DFT-r2SCAN run on Zr4TiIn5 (P4/mmm) finished: mean atomic volume = 21.3 Å³ per atom
PET-MAD-S 1.6 (machine-learned potential) run on SrInAlGe₂ (P3m1) finished: mean atomic volume = 25.1 Å³ per atom
DFT-PBEsol run on MnPd₂Ga (I4/mmm) finished: mean atomic volume = 14.1 Å³ per atom
DFT-PBEsol run on FeRu₂Sn₃ (Imma) finished: mean atomic volume = 18.8 Å³ per atom
EAM (force field) run on Cu3Ag2Al4 (Imm2) finished: mean atomic volume = 15.3 Å³ per atom
MACE-MPA-0 (machine-learned potential) run on Ag₂ZnSnS₄ (I4̄2m) finished: mean atomic volume = 23.6 Å³ per atom
DFT-r2SCAN run on Ti₆V₂FePt₃N₃ (C2/m) finished: mean atomic volume = 13.1 Å³ per atom
DFT-PBEsol run on Ta2WAl (P4/mmm) finished: mean atomic volume = 16.5 Å³ per atom
EAM (force field) run on Ag₆Al (R3̄) finished: mean atomic volume = 16.9 Å³ per atom
PET-OMat-S (machine-learned potential) run on CaMgCu (P4/nmm) finished: mean atomic volume = 23.2 Å³ per atom
rMS-RPBEl run on antiperovskite Ca3SnO (Pm-3m) finished: mean atomic volume = 23.6 Å³ per atom; vs lab value: volume = 22.59 Å³/atom (diffraction)
DFT-r2SCAN run on 4H-SiC finished: mean atomic volume = 10.3 Å³ per atom; vs lab value: SiC (24-layer polytype, R3m): volume = 10.37 Å³/atom (diffraction)
DFT-r2SCAN run on BaSrRu2O6 (P63/mmc) finished: mean atomic volume = 13.1 Å³ per atom
DFT-PBEsol run on AgCuTl₂Cl₆ (I4/mmm) finished: mean atomic volume = 23.3 Å³ per atom
DFT-PBEsol run on ZrTiTe₃ (P2₁/m) finished: mean atomic volume = 25.3 Å³ per atom
DFT-r2SCAN run on Pd20ZnCd3 (I4/mmm) finished: mean atomic volume = 15.4 Å³ per atom
DFT-PBEsol run on PtPdNi₂Si₃Ge (Pm) finished: mean atomic volume = 13.6 Å³ per atom
DFT-PBEsol run on Ba₄SeSTe₂ (Pmm2) finished: mean atomic volume = 37.6 Å³ per atom
DFT-PBEsol run on La₃Al₂Ga₂ (Immm) finished: mean atomic volume = 26.0 Å³ per atom
r2SCAN+SOC run on PdPtGe (P4/nmm) finished: mean atomic volume = 15.9 Å³ per atom
DFT-r2SCAN run on Fe₃CoNi₆ (P2₁/m) finished: mean atomic volume = 10.9 Å³ per atom
DFT-HSE06 run on ordered CdS₀.₅Te₀.₅ (Pmn2₁) finished: mean atomic volume = 30.0 Å³ per atom
PET-OMat-S (machine-learned potential) run on Fe₂Pt₃Ni₄ (C2/m) finished: mean atomic volume = 12.8 Å³ per atom
PET-OMat-S (machine-learned potential) run on Pt₃AgCu₈ (C2/m) finished: mean atomic volume = 13.3 Å³ per atom
DFT-r2SCAN run on AgInSn₃ (C2/m) finished: mean atomic volume = 26.3 Å³ per atom
DFT-r2SCAN run on FeAl₃ (P4₂/mnm) finished: mean atomic volume = 15.2 Å³ per atom
DFT-r2SCAN run on Zr3PtN (Cmcm) finished: mean atomic volume = 17.1 Å³ per atom
DFT-PBEsol run on Ti₃NiAg₂Al₁₅ (Cm) finished: mean atomic volume = 15.9 Å³ per atom
DFT-r2SCAN run on CdZn3Se4 (I-42m) finished: mean atomic volume = 24.0 Å³ per atom
HISS run on Hf₂MoSi₂ (P4/mbm) finished: mean atomic volume = 16.4 Å³ per atom
r2SCAN+D3(BJ) run on Sn₄Cd₃HgSe₈ (R3m) finished: mean atomic volume = 30.1 Å³ per atom
DFT-r2SCAN run on body-centered cubic Ag finished: mean atomic volume = 17.4 Å³ per atom; vs lab value: Ag (Fm-3m): volume = 16.87 Å³/atom (diffraction)